At the r²SCAN level, interstitial nitrogen (N_i) in ordered Hf0.5Zr0.5O2 [#14] shows a N binding energy (one added atom) of -4.51 eV, a ΔV_rel(N_i) of 5.4 Å^3 and a net cell magnetic moment change ΔM for one added N atom of 1 μ_B. According to r²SCAN, Co3Rh [#187] has a net magnetic moment μ of 1.54 μB per atom. At the r2SCAN+U level, Ti2VO4 [#15] shows a rigidity modulus of 53 GPa and a modulus of elasticity of 144 GPa. At the r²SCAN level, Na3BiMg2O6 [#12] shows a volume of 11.5 Å³ per atom. At the r²SCAN level, a (30-31)-oriented LaPt3Al2 surface [#191] shows a workfunction of 3.94 eV. At the r²SCAN level, a (211)-oriented Y16Rh15Cd surface [#225] shows a surface energy σ of 1.41 J/m². According to r²SCAN, YMnSn2 [#55] has a computed bandgap of 0.00 eV. According to r²SCAN, LiPt3B [#189] has a D_calc of 14.54 g/cm^3, an energy relative to the most stable decomposition products of -63 meV atom⁻¹, an energy of cohesion of 5.52 eV/atom and a density of states at the Fermi level of 0.32 per eV per atom. At the r2SCAN+rVV10 level, the (104) surface of KAg2Te2 [I4/mmm] shows a surface energy σ of 0.38 J/m². At the r²SCAN level, Zr12Fe11Si12 [#6] (spin polarisation off) shows a volume of 15.1 Å³ per atom. According to r2SCAN+rVV10, Hf3SnC [Cmcm] has a rigidity modulus of 86 GPa and a modulus of elasticity of 216 GPa. In experiments on Ba2PdO3 (Immm), the volume is 17.39 Å³/atom (diffraction). According to r²SCAN, Ba2PdO3 [Immm] has a volume of 17.5 Å³ per atom. According to HSE06 with spin-orbit coupling where it matters, at 300 K, Sr2ZnMoO6 [P21/c] (carriers: electrons) has an electron density-of-states effective mass (HSE06) of 3.22 m_e. According to r²SCAN, a (10-10)-oriented Hf2GaN surface [#194] has a workfunction of 3.69 eV. At the r²SCAN level, a (111)-oriented NbP2 surface [#12] shows a surface energy σ of 1.44 J/m². According to r²SCAN, Ca3Mg4In4 [Immm] has a volume of 26.9 Å³ per atom. According to RPBE, a (111)-oriented BaPt2 surface [#227] has a ΔE_H (RPBE) of -1.123 eV, an adsorption energy of CO calculated with the RPBE functional of -2.55 eV and a ΔE(*H) − ΔE(*CO) (GGA-RPBE) of 1.43 eV. In the lab, BaS2 (C2/c) shows a band gap of 2.72 eV (nanostructure, diffuse reflectance). According to r²SCAN, BaS2 [#15] has a computed bandgap of 1.95 eV. According to r²SCAN, ScHf2Ir3 [P4/mmm] has a D_calc of 15.82 g/cm^3, an energy relative to the most stable decomposition products of 54 meV atom⁻¹, an energy of cohesion of 7.38 eV/atom and a density of states at the Fermi level of 0.53 per eV per atom. According to HSE06, InSbSe [#6] has a computed E_g (direct) of 1.66 eV. According to r²SCAN, Ba4Ir3O10 [P21/c] has a bulk modulus B of 111 GPa. At the HSE06 level, Mg2NbN3 [#15] shows a computed E_g (direct) of 2.60 eV, a D_calc of 4.92 g/cm^3 and an energy relative to the most stable decomposition products of 17 meV atom⁻¹. According to r²SCAN, a dilute In solute in PtSi2 [Pnnm] has a solution energy of In relative to its pure element of 0.79 eV, a solution energy of In referenced to its chemical potential at saturation of 1.01 eV and a V(cell with one In solute) − V(pristine cell) of 9.2 Å^3. At the r²SCAN level, MgGa35N36 [#156] (spin polarisation off) shows a volume of 11.4 Å³ per atom.